compound & symmetry & system & functional & atomic volume [Å³ per atom] & experimental value \\
\hline
InGa2N3 & Imm2 & +1% biaxial strain in the (100) plane & GFN1-xTB (tight binding) & 14.3 & - \\
InGa4P2As3 & R3m & at 1 GPa & PBEsol & 22.4 & - \\
tetragonal Tl2GaAl2N5 & I-4m2, No. 119 & - & PET-OMAD-S+D3(BJ) (machine-learned potential) & 12.8 & - \\
tetragonal LaBiAl2O6 & I4mm, No. 107 & - & r2SCAN & 11.0 & - \\
rhombohedral CsWBr6 & R-3m, No. 166 & +4.5% (0001) biaxial strain & SevenNet-l3i5 (machine-learned potential) & 41.3 & - \\
hexagonal-diamond Ge & P6_3/mmc, No. 194 & - & PBEsol & 22.8 & Ge (Fd-3m): volume = 22.64 Å³/atom (298 K, diffraction) \\
SrCaMg2 & C2/m & - & HSE06 & 34.6 & - \\
CsBaBr3 & I4/mcm & - & SCAN+rVV10 & 44.8 & - \\
wurtzite BeTe & P63mc & +1.2% biaxial strain in the (0001) plane & PBEsol & 22.5 & - \\
tetragonal SnGeSi4 & I-4m2, No. 119 & - & WC & 22.6 & - \\
tetragonal Fe4Al3 & I4/mmm, No. 139 & - & HSE06 & 13.3 & - \\
ScAgCuIn & F-43m & - & OFR2 & 17.4 & - \\
V7Cr & I4/mmm & +1.5% biaxial strain in the (001) plane & PBEsol & 12.9 & - \\
cubic BaNa2Mg & Fm-3m, No. 225 & - & vdW-DF3-opt2 & 36.6 & - \\
monoclinic Ca4Sn2Se7S & Pm, No. 6 & - & SevenNet-0 (machine-learned potential) & 26.5 & - \\
orthorhombic Ag2SiSe2Te & Cmc2_1, No. 36 & - & PBEsol & 25.8 & - \\
C15 LaNi2 & - & - & PBEsol & 15.8 & volume = 16.80 Å³/atom (diffraction) \\
cubic NbAgNi4 & F-43m, No. 216 & - & HSE06 & 12.4 & - \\
trigonal Co3AlNi2 & P3m1, No. 156 & - & PBEsol & 10.9 & - \\
ReB2 & R-3m & - & rev-vdW-DF2 & 8.9 & ReB2 (P63/mmc): volume = 9.08 Å³/atom (diffraction) \\
tetragonal PdAuAgIn & P4_2/mmc, No. 131 & - & PBEsol & 16.9 & - \\
trigonal CaLaZnCu & P3m1, No. 156 & - & r2SCAN & 26.2 & - \\
trigonal ZrSn2S5Se & P3m1, No. 156 & - & HSE06+D3(BJ) & 21.9 & - \\
Cr2Mn3Al & P4/mmm & +1.5% biaxial strain in the (001) plane & MS-B86bl & 11.4 & - \\
MoRuIrO6 & P3m1 & -1% biaxial strain in the (0001) plane & PET-OMat-S (machine-learned potential) & 9.8 & - \\
Ba2SrAl2As4 & C2/m & - & PET-OMAD-S (machine-learned potential) & 27.4 & - \\
stannite-type MgCu2SnS4 & - & - & TPSSh & 20.8 & - \\
rhombohedral Ca2CuPt3 & R-3m, No. 166 & - & HSE06 & 18.2 & - \\
C49 HfSi2 & Cmcm & +1% biaxial strain in the (010) plane & PBEsol & 16.1 & unstrained HfSi2 (Cmcm): volume = 16.23 Å³/atom (diffraction) \\
rhombohedral In4AlN5 & R3m, No. 160 & - & r2SCAN & 14.5 & - \\
orthorhombic Ba2Zr2AsP & Imma, No. 74 & - & PET-OMAD-S (machine-learned potential) & 31.5 & - \\
GaIn4P2As3 & Imm2 & - & PBEsol & 25.9 & - \\